First-principles data

PBE predicts that Ba2NbSnSe6 (P4/mmm, #123) has a volume of 30.2 Å³ per atom.
LDA gives HfAu (Pm-3m) a volume of 18.5 Å³ per atom.
CHGNet 0.3.0 (machine-learned potential) gives KCdI3 (Pm-3m) (at 2 GPa) a volume of 39.8 Å³ per atom.
PBEsol gives BaPbTi2O6 (Pm, #6) ((001) plane strained biaxially by -0.5%) a volume of 12.5 Å³ per atom.
r2SCAN predicts that Mg5STe4 (R3m, #160) has a volume of 31.3 Å³ per atom.
CHGNet 0.3.0 (machine-learned potential) predicts that 2H-AgAlO2 ((0001) plane strained biaxially by +1%) has a volume of 11.6 Å³ per atom. In experiments on unstrained AgAlO2 (P63/mmc), the volume is 11.09 Å³/atom (diffraction).
GFN1-xTB (tight binding) gives Ge7Si5 (C2, #5) a volume of 23.3 Å³ per atom.
PET-MAD-S 1.6+D3(BJ) (machine-learned potential) predicts that AlBN2 (P-6m2, #187) (under 4.5 GPa) has a volume of 11.2 Å³ per atom.
rigid-ion Morse (force field) predicts that Ba2TiSnO6 (Pmm2, #25) ((001) plane strained biaxially by +1.5%) (remark: doubtful) has a volume of 13.7 Å³ per atom.
PBE predicts that BaSrTiSnO6 (F-43m, #216) has a volume of 13.7 Å³ per atom.
optB88-vdW predicts that Fe7Ru (P-6m2) (at 8 GPa) (remark: doubtful) has a volume of 10.4 Å³ per atom.
MEAM (force field) gives Si7C3 (R3m, #160) ((0001) plane strained biaxially by -0.75%) a volume of 13.9 Å³ per atom.
r2SCAN predicts that HfNb2N3 (P2/m, #10) (under 10 GPa) has a volume of 10.7 Å³ per atom.
PBEsol predicts that YCl3 (P6_3/m, #176) (-0.8% uniaxial strain parallel to [0001]) has a volume of 23.0 Å³ per atom. Experiment gives unstrained YCl3 (C2/m) a volume of 31.05 Å³/atom (diffraction).
vdW-DF-C09 predicts that 3R-WS2 ((0001) plane strained biaxially by -1.2%) has a volume of 17.1 Å³ per atom. In the lab, unstrained WS2 (R3m) shows a volume of 17.74 Å³/atom (diffraction).
CHGNet 0.3.0 (machine-learned potential) gives cubic InP (F-43m, #216) a volume of 26.4 Å³ per atom. As measured, it has a volume of 25.41 Å³/atom (diffraction).
GFN1-xTB (tight binding) gives TiSi3C4 (P3m1, #156) a volume of 11.3 Å³ per atom.
PBE predicts that Hf4C3N (Pm-3m, #221) ((001) plane strained biaxially by +2.4%) has a volume of 12.8 Å³ per atom.
PBEsol predicts that hcp Re (P6_3/mmc, #194) has a volume of 14.6 Å³ per atom. As measured, it has a volume of 14.71 Å³/atom (diffraction).
PW91 gives Sn6Pb5Si (P1, #1) a volume of 38.5 Å³ per atom.
vdW-DF-cx gives Zr2HfO6 (I4/mmm) (at 1.5 GPa) a volume of 10.8 Å³ per atom.
PET-OMat-S+D3(BJ) (machine-learned potential) predicts that HfPtS4 (P2/m, #10) ((100) plane strained biaxially by +1.6%) has a volume of 20.2 Å³ per atom.
LDA gives CaPd2Ge2 (I4/mmm, #139) (under 8 GPa) a volume of 16.7 Å³ per atom.
PET-OMAD-S (machine-learned potential) predicts that Ga2PAs (P3m1, #156) has a volume of 21.4 Å³ per atom.
PBE+D3(BJ) predicts that NaInBr4 (P3m1, #156) (-1.5% uniaxial strain parallel to [11-20]) has a volume of 27.5 Å³ per atom. In the lab, unstrained NaInBr4 (P212121) shows a volume of 32.80 Å³/atom (diffraction).
PET-MAD-S 1.6 (machine-learned potential) gives W4MoN5 (P-6m2, #187) ((0001) plane strained biaxially by -1.6%) a volume of 9.9 Å³ per atom.
PET-OMAD-S (machine-learned potential) gives ZnPb4Se4S4 (R3m) a volume of 26.5 Å³ per atom.
r2SCAN predicts that δ-AuSn has a volume of 23.0 Å³ per atom. When it is measured, the volume is 22.35 Å³/atom (diffraction).
PBEsol predicts that Si2CGe (Pmn21) (-0.75% biaxial strain in the (001) plane) has a volume of 14.7 Å³ per atom.
PBEsol gives Zn2AgBiO4 (Pmc2_1, #26) ((001) plane strained biaxially by +4.5%) a volume of 14.3 Å³ per atom.
PBEsol predicts that ZnSiO3 (Ibam, #72) (Ibam starting geometry) has a volume of 14.0 Å³ per atom. In experiments on ZnSiO3 (C2/c), the volume is 11.05 Å³/atom (diffraction).
PBE predicts that Ge3Si7 (Imm2) (-1.5% biaxial strain in the (001) plane) has a volume of 21.0 Å³ per atom.